With SevenNet-l3i5 (machine-learned potential), we obtain for MgCdZnO3 [P-3m1] a shear modulus (Hill average) of 55.08 GPa, a Young's modulus (Hill average) of 147.3 GPa, an elastic constant C11 of 221.7 GPa, an elastic constant C12 of 115.8 GPa, an elastic constant C13 of 104.1 GPa and an elastic constant C33 of 272.6 GPa. With PET-OMat-S+D3(BJ) (machine-learned potential), we obtain for silver tetrachloroaluminate [C2/m] a shear modulus (Hill average) of 8.02 GPa and a Young's modulus (Hill average) of 21.35 GPa. Calculations on Sn9Pb3O16 [C222] with MACE-MPA-0 (machine-learned potential) yield a shear modulus (Hill average) of 14.99 GPa, a Young's modulus (Hill average) of 40.41 GPa, a highest zone-centre vibration of the computed cell of 516.7 cm⁻¹, an energy of mixing from Pb3O4 and Sn3O4 in the P42/mbc structure of 138.3 meV/atom, a Poisson's ratio (Hill average) of 0.347 and a longitudinal speed of sound in a polycrystal of 3.194 km/s. Calculations on In6P3Sb2As [P31m] with DFT-PBEsol (remark: doubtful: the k-mesh, or the interpolation on it, may be too coarse) yield a shear modulus (Hill average) of 22.19 GPa, a Young's modulus (Hill average) of 58.58 GPa, a Poisson's ratio (Hill average) of 0.320, a Vickers hardness (empirical estimate) of 3.350 GPa, a longitudinal speed of sound in a polycrystal of 3.978 km/s and a transverse speed of sound in a polycrystal of 2.046 km/s. Calculations on K3AuSi3Ge [Pmn21] with PET-MAD-S 1.6 (machine-learned potential) yield a shear modulus (Hill average) of 10.40 GPa, a Young's modulus (Hill average) of 27.19 GPa, a highest zone-centre vibration of the computed cell of 427.9 cm⁻¹, an energy of mixing from K3AuGe4 and K3AuSi4 in the Pmmn structure of 5.761 meV/atom, a Poisson's ratio (Hill average) of 0.308 and a longitudinal speed of sound in a polycrystal of 3.355 km/s. With SevenNet-l3i5 (machine-learned potential), we obtain for Al10Ga2C3 [C2] a shear modulus (Hill average) of 16.50 GPa, a Young's modulus (Hill average) of 44.83 GPa, a highest zone-centre vibration of the computed cell of 1739 cm⁻¹ and an energy of mixing from Ga4C and Al4C in the R-3m structure of -39.32 meV/atom. Calculations on RuNiSi2 [P21] with PET-OMat-S (machine-learned potential) yield a shear modulus (Hill average) of 92.94 GPa, a Young's modulus (Hill average) of 243.2 GPa and a Poisson's ratio (Hill average) of 0.308. With MACE-MPA-0 (machine-learned potential), we obtain for ZrHf3O8 [C222] a shear modulus (Hill average) of 42.57 GPa, a Young's modulus (Hill average) of 117.4 GPa, a highest zone-centre vibration of the computed cell of 702.2 cm⁻¹, a Poisson's ratio (Hill average) of 0.379, a longitudinal speed of sound in a polycrystal of 5.501 km/s and a transverse speed of sound in a polycrystal of 2.426 km/s. Calculations on InAl3P2Sb2 [Pmm2] with PET-MAD-S 1.6 (machine-learned potential) yield a shear modulus (Hill average) of 31.39 GPa, a Young's modulus (Hill average) of 80.23 GPa, a highest zone-centre vibration of the computed cell of 377.6 cm⁻¹, a Poisson's ratio (Hill average) of 0.278, a Vickers hardness (empirical estimate) of 4.740 GPa and a longitudinal speed of sound in a polycrystal of 5.043 km/s. With PET-MAD-S 1.6 (machine-learned potential), we obtain for Cd6TeSSe4 [Cm] a shear modulus (Hill average) of 13.45 GPa, a Young's modulus (Hill average) of 36.83 GPa, a highest zone-centre vibration of the computed cell of 261.2 cm⁻¹, an energy of mixing from Cd3SSe2 and Cd3TeSe2 in the Cm structure of 1.839 meV/atom, a Poisson's ratio (Hill average) of 0.370 and a longitudinal speed of sound in a polycrystal of 3.456 km/s. With MACE-MPA-0+D3(BJ) (machine-learned potential), we obtain for Sc3InGa2Al2O12 [R3] a shear modulus (Hill average) of 88.34 GPa, a Young's modulus (Hill average) of 227.1 GPa, an elastic constant C11 of 346.4 GPa, an elastic constant C12 of 160.6 GPa, an elastic constant C13 of 100.5 GPa and an elastic constant C33 of 227.7 GPa. Calculations on CoPt2Ni2 [Imm2] with PET-OMat-S (machine-learned potential) yield a shear modulus (Hill average) of 83.06 GPa, a Young's modulus (Hill average) of 219.2 GPa, a Poisson's ratio (Hill average) of 0.320, a longitudinal speed of sound in a polycrystal of 4.647 km/s, a transverse speed of sound in a polycrystal of 2.392 km/s and an elastic Debye temperature of 339.5 K. With DFT-PBEsol, we obtain for Ca2Mg4AsBi3 [P3m1] a shear modulus (Hill average) of 25.94 GPa, a Young's modulus (Hill average) of 64.31 GPa, an elastic constant C11 of 76.75 GPa and an elastic constant C12 of 29.34 GPa. With GFN1-xTB (tight binding), we obtain for Si4GeSn3 [R3m] a shear modulus (Hill average) of 25.09 GPa, a Young's modulus (Hill average) of 66.54 GPa, an elastic constant C11 of 96.60 GPa, an elastic constant C12 of 45.64 GPa, an elastic constant C13 of 43.69 GPa and an elastic constant C33 of 115.6 GPa. With EAM (force field), we obtain for CoPtCu5 [Cm] a shear modulus (Hill average) of 55.06 GPa, a Young's modulus (Hill average) of 146.8 GPa, a Poisson's ratio (Hill average) of 0.333, a longitudinal speed of sound in a polycrystal of 4.354 km/s, a transverse speed of sound in a polycrystal of 2.180 km/s and an elastic Debye temperature of 320.6 K. Calculations on In7P2As5 [R3m] with GFN1-xTB (tight binding) yield a shear modulus (Hill average) of 15.61 GPa, a Young's modulus (Hill average) of 42.89 GPa, an elastic constant C11 of 81.04 GPa, an elastic constant C12 of 46.59 GPa, an elastic constant C13 of 41.58 GPa and an elastic constant C33 of 87.45 GPa. With DFT-PBEsol, we obtain for magnesium metasilicate [C2/m] a shear modulus (Hill average) of 69.48 GPa, a Young's modulus (Hill average) of 183.6 GPa, a Poisson's ratio (Hill average) of 0.322, a longitudinal speed of sound in a polycrystal of 8.518 km/s and a transverse speed of sound in a polycrystal of 4.369 km/s. Experiment gives MgSiO3 (Pnma) a longitudinal speed of sound of 11.03 km/s (isotropic average of Brillouin elastic constants). Experiment gives MgSiO3 (bridgmanite, Pnma) a shear modulus of 184.2 GPa. Experiment gives MgSiO3 (orthorhombic) a Poisson's ratio of 0.216 (single crystal, 298 K, Hill average from single-crystal elastic constants, Brillouin scattering). Experiment gives MgSiO3 (perovskite, Pnma) a transverse speed of sound of 6.69 km/s (298 K). Experiment gives MgSiO3 (phase not stated) a Young's modulus of 90 GPa (ceramic). Calculations on Co2PdNi [Pmmm] with SevenNet-0 (machine-learned potential) yield a shear modulus (Hill average) of 65.43 GPa, a Young's modulus (Hill average) of 177.7 GPa, a Poisson's ratio (Hill average) of 0.358, a longitudinal speed of sound in a polycrystal of 5.526 km/s, a transverse speed of sound in a polycrystal of 2.602 km/s and an elastic Debye temperature of 379.2 K. Calculations on CdSnS3 [R-3] with MACE-MPA-0 (machine-learned potential) yield a shear modulus (Hill average) of 14.94 GPa, a Young's modulus (Hill average) of 41.51 GPa, an elastic constant C11 of 105.6 GPa, an elastic constant C12 of 61.48 GPa, an elastic constant C13 of 36.61 GPa and an elastic constant C33 of 88.60 GPa. Calculations on Ge3As4 [P-43m] with DFT (LDA) yield a shear modulus (Hill average) of 31.88 GPa, a Young's modulus (Hill average) of 81.10 GPa, an elastic constant C11 of 92.54 GPa, an elastic constant C12 of 42.70 GPa, an elastic constant C44 of 37.58 GPa and a Poisson's ratio (Hill average) of 0.272. With WC, we obtain for Ag2InGaTe4 [I-4] a shear modulus (Hill average) of 15.11 GPa, a Young's modulus (Hill average) of 40.98 GPa, a Poisson's ratio (Hill average) of 0.356, a longitudinal speed of sound in a polycrystal of 3.393 km/s, a transverse speed of sound in a polycrystal of 1.603 km/s and an elastic Debye temperature of 168.9 K. With MACE-MPA-0+D3(BJ) (machine-learned potential), we obtain for In5GaAl4P10 [Pm] a shear modulus (Hill average) of 35.90 GPa, a Young's modulus (Hill average) of 94.18 GPa, a highest zone-centre vibration of the computed cell of 442.9 cm⁻¹, an energy of mixing from Ga3Al2P5 and In3Al2P5 in the Cm structure of 3.902 meV/atom, a Poisson's ratio (Hill average) of 0.311 and a Vickers hardness (empirical estimate) of 5.421 GPa. With PET-OMat-S (machine-learned potential), we obtain for TaNbN2 [P-6m2] a shear modulus (Hill average) of 178.4 GPa, a Young's modulus (Hill average) of 455.1 GPa, an elastic constant C11 of 565.5 GPa, an elastic constant C12 of 237.1 GPa, an elastic constant C13 of 207.3 GPa and an elastic constant C33 of 607.7 GPa. With DFT-PBE, we obtain for cubic cadmium telluride a shear modulus (Hill average) of 13.80 GPa, a Young's modulus (Hill average) of 36.69 GPa, an elastic constant C11 of 47.16 GPa, an elastic constant C12 of 30.23 GPa, an elastic constant C44 of 19.14 GPa and a Poisson's ratio (Hill average) of 0.330. As measured, it has a shear modulus of 14.2 GPa, a Young's modulus of 36.5 GPa (polycrystal, 298 K, hot-pressed Irtran), a C11 of 53.5 GPa (300 K), a C12 of 36.5 GPa (zinc blende), a C44 of 20.95 GPa (zincblende) and a Poisson's ratio of 0.41 (zincblende).